Calculated properties

At the PBEsol level, PZT 50/50 (Pb2ZrTiO6) (P4mm, tetragonal) (-1% biaxial strain in the (100) plane) shows a lowest zone-center optical phonon frequency (negative if imaginary) of 37.01 1/cm, a one-third of the trace of the high-frequency dielectric tensor of 6.622 and a long-wavelength index of refraction (isotropic average) of 2.573. When PbZr0.5Ti0.5O3 (alloy, P4mm) is measured, the refractive index is 2.54 (film, ellipsometry at 633 nm). When PbZr0.5Ti0.5O3 (perovskite, P4mm) is measured, the electronic permittivity is 5.64 (film, spectroscopic ellipsometry).
At the r2SCAN level, NiAs-type aluminum arsenide (P6_3/mmc, hexagonal) shows a lowest zone-center optical phonon frequency (negative if imaginary) of 163.1 1/cm.
At the SevenNet-0 (machine-learned potential) level, Cs2O6IBr (Cm, monoclinic) shows a lowest zone-center optical phonon frequency (negative if imaginary) of 42.42 1/cm.
At the MACE-MPA-0 (machine-learned potential) level, gadolinium gold antimonide (GdAuSb2) (P4/nmm, tetragonal) shows a lowest zone-center optical phonon frequency (negative if imaginary) of 46.71 1/cm.
According to PET-MAD-S 1.6 (machine-learned potential), AlHfN2F (P-6m2, hexagonal) has a lowest zone-center optical phonon frequency (negative if imaginary) of 156.7 1/cm.
According to PET-MAD-S 1.6 (machine-learned potential), platinum palladium chloride (PtPdCl8) (Imm2, orthorhombic) has a lowest zone-center optical phonon frequency (negative if imaginary) of 34.97 1/cm.
At the PBEsol level, MgO (P63/mmc) shows a lowest zone-center optical phonon frequency (negative if imaginary) of -35.33 1/cm and a one-third of the trace of the high-frequency dielectric tensor of 2.668. As measured, MgO (rocksalt, Fm-3m) has an electronic permittivity of 2.94.
At the PET-OMat-S (machine-learned potential) level, MoSiC2 (P6_3mc, hexagonal) shows a lowest zone-center optical phonon frequency (negative if imaginary) of 71.86 1/cm.
At the GFN1-xTB (tight binding) level, WSSe (P-6m2, hexagonal) (-1.6% biaxial strain in the (0001) plane) shows a lowest zone-center optical phonon frequency (negative if imaginary) of 17.45 1/cm.
At the PET-OMat-S (machine-learned potential) level, fluorite ceria shows a lowest zone-center optical phonon frequency (negative if imaginary) of 261.8 1/cm.
At the AM05 level, magnesium zirconium titanium oxide (Mg2ZrTiO6) (P4/mmm, tetragonal) shows a lowest zone-center optical phonon frequency (negative if imaginary) of -304.0 1/cm.
According to PET-OMat-S (machine-learned potential), the Co-Pt-Ni compound Co2PtNi (Cmmm, orthorhombic) has a lowest zone-center optical phonon frequency (negative if imaginary) of 76.70 1/cm.